DFT results

- orthorhombic Y$_2$GeO$_5$ in Cmc2$_1$: SG4 V/N 13 A^3/atom [experiment: Y2GeO5 (C2/c): volume = 14.09 Å³/atom (300 K, diffraction)]
- tetragonal TaFeO$_4$ in I$\bar{4}$m2: PET-OMat-S (machine-learned potential) V/N 13 A^3/atom